Formula	Space group	Case	Theory	Remark	Result	experimental value
ordered Mg0.5Zn0.5Se	No. 156	+1% [1-100] uniaxial strain, lateral dimensions fixed	GGA-PBE	-	static relative permittivity 9.2	-
Zn2Cd2S3Te	No. 47	-	r²SCAN	-	heat of formation -0.47 eV/atom	-
zinc-blende boron nitride	-	ε_[110] = -2.4%, uniaxial	GGA-PBE	-	static relative permittivity 6.9	unstrained BN (zincblende, F-43m): static permittivity 6.8 (300 K)
NaAu2ClBr2	No. 156	-	HSE03	-	computed VBM–CBM gap 0.83 eV	-
WVN2	No. 44	(010)-plane biaxial strain: +2%, cell clamped out of plane	rev-vdW-DF2	-	computed VBM–CBM gap 0.00 eV	-
HgPbSe2	No. 156	-	r²SCAN+D3(BJ)	-	heat of formation -0.25 eV/atom	-
Ru2CrLi	No. 225	-	GGA-PBEsol	-	V/N 12.0 Å³ per atom	-
Pt3Sb	I4/mmm	+0.75% shear strain between [100] and [001]	GGA-PBE	-	average nearest-neighbour interatomic distance 2.797 Å; shortest bond length from Pt to its first coordination sphere 2.795 Å; largest Pt–ligand distance in the first coordination shell 3.111 Å	-
ordered Zr0.5Ti0.5N	No. 123	ε_[001] = +3%, uniaxial	GGA-PBE	-	lowest zone-center optical phonon frequency (negative if imaginary) 211.5 cm⁻¹	-
tetragonal Ruddlesden-Popper Hf2Sr3O7	-	at 5 gigapascals	GGA-PBEsol	-	computed direct band gap 3.887 eV	-
TiTa2C3	No. 164	-	r²SCAN	-	density of states N(E) averaged over approximately EF ± 0.2 eV 0.302 states/eV per atom	-
ordered W0.25Mo0.75Te2	No. 25	under biaxial strain of -0.8% in the (010) plane	r²SCAN+rVV10	-	computed VBM–CBM gap 0.83 eV	-
Al2Ga3InN6	No. 8	[100], [010] shear strain component = +3.38%	PET-OMat-S (machine-learned potential)	-	strain-induced change in total energy 4.167 meV atom⁻¹; shear stress τ 3.303 GPa	-
NiFe3O4	No. 47	under biaxial strain of +2% in the (001) plane	LDA	doubtful	density of states N(E) averaged over approximately EF ± 0.2 eV 0.833 states/eV per atom; spin polarization around the Fermi energy -61.50 %	-
ordered Hf0.4Zr0.6C	No. 166	-	r²SCAN	-	density of states N(E) averaged over approximately EF ± 0.2 eV 0.127 states/eV per atom	-
CrP (chromium phosphide)	No. 194	-	PET-OMat-S (machine-learned potential)	-	V/N 12.3 Å³ per atom	CrP (Pnma): volume 12.47 Å³/atom (diffraction)
rock-salt gallium telluride	-	at 4 gigapascals	GGA-PBEsol	-	V/N 23.0 Å³ per atom	GaTe (C2/m) at ambient pressure: volume 29.94 Å³/atom (diffraction)
ordered Mo0.5W0.5Se2	No. 187	-	rVV10	-	average nearest-neighbour interatomic distance 2.571 Å; a-axis lattice constant 3.354 Å; c-axis lattice parameter 13.15 Å; Se-site bond length averaged over the 3 nearest neighbours 2.571 Å	-
InGaS2	I222	-	LDA	-	heat of formation -0.52 eV/atom	-
FeEu3O	No. 221	-	GGA-PBE	doubtful	density of states N(E) averaged over approximately EF ± 0.2 eV 2.761 states/eV per atom; spin polarization around the Fermi energy 21.74 %	-
famatinite-type Cu3AsSe4	-	-	LDA	doubtful: it includes the strain energy of another functional's geometry	heat of formation -0.09 eV/atom	formation enthalpy -150 kJ/mol (at 298 K, by electromotive force measurements)
SiGe	Pmma	-	PBE+SOC	-	computed VBM–CBM gap 0.33 eV	Si0.5Ge0.5 (alloy, amorphous): optical gap 1.45 eV (film, hydrogenated a-Si,Ge:H, about 50 at.% Ge, glow discharge, Tauc plot)
Sn2PbC3	No. 156	ε_[0001] = -2%, uniaxial	GGA-PBEsol	doubtful: the gap is so narrow that the bands may be crossed or inverted	computed direct band gap 0.144 eV	-
NaFeF4 (sodium tetrafluoroferrate)	No. 14	-	PBE+U	-	heat of formation -2.82 eV/atom	-
PbSi3C2Ge2	No. 35	-	GFN1-xTB (tight binding)	-	density of states N(E) averaged over approximately EF ± 0.2 eV 0.246 states/eV per atom	-
NaCl-type yttrium phosphide	-	-	vdW-DF2	-	density of states at the Fermi energy 0.082 states/eV per atom	-
NbTaTiN3	No. 25	ε_[001] = -2%, uniaxial	GGA-PBEsol	-	a-axis lattice constant 2.932 Å; lattice parameter b 8.429 Å; c-axis lattice parameter 4.943 Å; ρ 9.890 g cm⁻³; average nearest-neighbour interatomic distance 2.166 Å; shortest bond length from Ta to its first coordination sphere 2.159 Å	-
ordered Sc0.5Al0.5N	No. 166	-	vdW-DF-cx	-	heat of formation -1.96 eV/atom	-
Ag2ScAu	No. 225	-	GGA-PBE	-	ρ 10.25 g cm⁻³; average nearest-neighbour interatomic distance 2.887 Å; a-axis lattice constant 6.668 Å; Ag-site bond length averaged over the 8 nearest neighbours 2.887 Å	-
Mo7Ir3	P3m1	-	GGA-PBE	-	heat of formation 0.04 eV/atom	-
HfTiPb2O6	No. 38	-	GGA-PBEsol	doubtful	effective mass of electrons 1.00 m₀	-
cubic double perovskite BiNaCs2I6	-	-	PET-MAD-S 1.6 (machine-learned potential)	-	V/N 46.8 Å³ per atom	-